DFT results

Compound & Space group & System & Functional & Result & expt. \\
\hline
Li4H2B4O9 & C2 & - & r2SCAN+rVV10 & ρ 2.65 g/cm³; formation energy ΔEcp relative to the most competing phases 14 meV per atom; E_coh per atom 5.61 eV per atom & - \\
IrSBr & P-3 & - & r2SCAN+rVV10 & ρ 8.39 g/cm³; formation energy ΔEcp relative to the most competing phases 33 meV per atom; E_coh per atom 4.48 eV per atom & - \\
CaCo4O8 & C2/m & - & r2SCAN+U & enthalpy of formation -1.45 eV per atom & - \\
FeOCl2 & P1 & transition: Curie & PBE+U linear response & θCW (linear response) -603 K & - \\
GdMgPd2 & Fm-3m & - & PBE & atomic volume 19.7 Å^3/atom & - \\
Tl2Al4Te9 & P-1 & - & r2SCAN+rVV10 & ρ 5.77 g/cm³; formation energy ΔEcp relative to the most competing phases 1 meV per atom; E_coh per atom 3.29 eV per atom & - \\
Re3MnRu & C2/m & - & r²SCAN & max. atomic moment 3.34 μB; volume magnetization μ0M 0.00 T; abs(P(EF)) 0.0 %; energetic preference for ferromagnetism over the lowest-lying alternative ordering -167.9 meV per magnetic atom & - \\
GaGe2Sb & Pmn2_1 & - & HSE06 & calculated band-gap energy 0.40 eV & - \\
Pd8PtAs & C2/m & - & PBE & calculated band-gap energy 0.00 eV & - \\
Pb2HgWO6 & P-1 & - & r²SCAN & enthalpy of formation -1.58 eV per atom & - \\
NaFeO2 & P6_3/mmc & - & r2SCAN+rVV10 & magnetic moment per atom 0.00 μ_B/atom & NaFeO2 (R-3m): saturation moment per atom = 1.25 μB (in a saturating field, pulsed-field magnetization to 25 T) \\
Cs2NaMnO4 & P2_1/m & - & r2SCAN+U & calculated direct gap Eg^dir 2.19 eV & - \\
Ta5In3 & P4/mmm & - & PBE & enthalpy of formation 0.12 eV per atom & - \\
LiBeN & Pmn2_1 & - & HSE06 & calculated direct gap Eg^dir 4.20 eV & - \\
Sr2HfZrO6 & P2_1/c & - & PBE & ρ 6.40 g/cm³; E_coh per atom 6.77 eV per atom & - \\
K2HgGeO4 & I-4 & - & r2SCANh & atomic volume 16.6 Å^3/atom & - \\
BaAg2Hg2S4 & Pccm & - & r2SCAN+rVV10 & calculated band-gap energy 1.92 eV & - \\
Pd2CuAuBe & P4/nmm & - & r²SCAN & magnetic moment per atom 0.00 μ_B/atom & - \\
K4V2O7 & C2/m & - & r²SCAN & ρ 2.73 g/cm³; formation energy ΔEcp relative to the most competing phases -14 meV per atom; E_coh per atom 4.98 eV per atom & - \\
PtF3 & R-3 & - & r²SCAN & magnetic moment per atom 0.25 μ_B/atom & saturation moment per atom = 0.2 μB (LiSbF6 type, 4.2 K, magnetization vs 1/H) \\
SnSb2O6 & P-31m & - & HSE06 & enthalpy of formation -1.32 eV per atom & - \\
WPt2 & Immm & - & r²SCAN & magnetic moment per atom 0.00 μ_B/atom & - \\
ZnNi3O6 & R3 & - & r2SCAN+U & calculated band-gap energy 1.06 eV & - \\
NaRu2As2 & I4/mmm & - & r²SCAN & shear modulus G 39 GPa; Young's modulus of elasticity 100 GPa & - \\
K3NaAlH6 & P-3m1 & - & r²SCAN & atomic volume 19.6 Å^3/atom & - \\
Na2CuAlAs2 & Pccm & - & r²SCAN & atomic volume 19.4 Å^3/atom & - \\
ScAlB2O6 & C2/c & - & r²SCAN & ρ 3.90 g/cm³; formation energy ΔEcp relative to the most competing phases 4 meV per atom; E_coh per atom 6.82 eV per atom & - \\
ordered PbBr0.5Cl1.5 & Pmc2_1 & - & a fit to the RPA's screening (on r2SCAN's bands) & screening parameter μ 1.19 Å⁻¹ & - \\
Bi6Mg3Te2Br8 & P-1 & - & HSE06 & calculated direct gap Eg^dir 1.68 eV & - \\
monoclinic LaBO3 & - & - & r2SCANh & calculated band-gap energy 5.89 eV & - \\
Co3O2(BO3) & P2/m & - & r2SCAN+U & ρ 5.37 g/cm³; formation energy ΔEcp relative to the most competing phases 28 meV per atom & - \\
Cs5AuSn4 & P-1 & - & r²SCAN & atomic volume 49.3 Å^3/atom & - \\